Calculated properties

Q: What does PBEsol+DMFT give for the Fe-Co compound FeCo7 in #123?
A: The calculated band gap is 0.00 eV.

Task: estimate the DFT (PBEsol) result for C4H7BrINS2 in #9.
Answer: calculated band gap 2.40 eV

Task: estimate the AM05+U result for AmOCl in P4/nmm.
Answer: calculated band gap 1.67 eV

Q: What does evGW0@PBEsol give for WMoAs2Br2 in P3m1 (+1% biaxial strain in the (0001) plane)?
A: The calculated band gap is 0.85 eV.

Task: estimate the hybrid DFT (HSE06) result for orthorhombic CsPbBr3 in #62 (-2.4% strain along the [010] axis, no transverse cell relaxation).
Answer: calculated band gap 3.85 eV

Task: estimate the DFT (LDA) result for the titanium niobium silicide Ti3NbSi2 in #42.
Answer: calculated band gap 0.00 eV

Experimentally, Mn5B2Si (I4/mcm) has a band gap of 0 eV (metallic, no gap).
Q: What does DFT (PBEsol) give for Mn5B2Si in I4/mcm?
A: The calculated band gap is 0.00 eV.

Task: estimate the hybrid DFT (HSE06) result for Ag2AlTlS4 in I-4.
Answer: calculated band gap 1.57 eV

Q: What does PBEsol+DMFT give for PbCa2CuSi2O8 in #164?
A: The calculated band gap is 4.82 eV.

Q: What does r2SCANh give for Mg2SnCdSe4 in C2/m?
A: The calculated band gap is 0.98 eV.

In the lab, unstrained PdS2 (Pbca) shows a band gap of 0.7 eV.
Task: estimate the HSEsol result for the palladium sulfide PdS2 in #58 (biaxial ε∥ = +3.6%, (100) plane).
Answer: calculated band gap 0.00 eV

Q: What does hybrid DFT (HSE06) give for W3SSe5 in #8?
A: The calculated band gap is 0.00 eV.

Task: estimate the HLE17 result for Mg3ZnPb2S4Se2 in #1.
Answer: calculated band gap 2.61 eV

Task: estimate the hybrid DFT (HSE06) result for C12O12Ru4S4 in #217 (at p = 4.5 GPa).
Answer: calculated band gap 3.51 eV

Task: estimate the DFT (r2SCAN) result for Rb2VI5Br in I4mm.
Answer: calculated band gap 0.28 eV

Q: What does N12 give for Ba2ZrGeO6 in #123 (P4/mmm ordered phase, 33% dissimilar pairs)?
A: The calculated band gap is 1.91 eV.